Computed values

monoclinic Ba3O2Br2 (C2/m) by hybrid DFT (HSE06) -> calculated min. direct gap 4.05 eV, calculated band-gap energy (incl. SOC) 3.78 eV
tetragonal Cu2FeSnS4 (CFTS) (I-42m) by GW (G0W0 from r2SCAN) -> calculated min. direct gap 1.01 eV, calculated band-gap energy (incl. SOC) 0.62 eV, Z(VBM) 0.61, Z_CBM 0.72; vs measured: band gap = 1.3 eV, optical gap = 1.32 eV (at an unstated temperature, from a Tauc plot of absorbance, the lower of two powders, the other giving 1.39 eV)
triclinic HfBa4N4 (P-1) by hybrid DFT (HSE06) -> calculated min. direct gap 1.82 eV, calculated band-gap energy (incl. SOC) 1.82 eV, calculated minimum direct band gap with spin-orbit coupling 1.82 eV
monoclinic Mn3Sr2O8 (C2/m) by hybrid DFT (HSE06) -> calculated min. direct gap 3.34 eV
rhombohedral Bi2Au3K2Cs (R-3m) by hybrid DFT (HSE06) -> calculated min. direct gap 1.39 eV, calculated band-gap energy (incl. SOC) 0.97 eV, calculated minimum direct band gap with spin-orbit coupling 0.97 eV
rhombohedral Na2PbC2O6 (R-3) by hybrid DFT (HSE06) -> calculated min. direct gap 4.91 eV, calculated band-gap energy (incl. SOC) 4.39 eV, calculated minimum direct band gap with spin-orbit coupling 4.57 eV
triclinic CoFeP2O8 (P1) by hybrid DFT (HSE06) -> calculated min. direct gap 1.79 eV
orthorhombic Pu2CoZnO8 (Cmmm) by hybrid DFT (HSE06) -> calculated min. direct gap 1.99 eV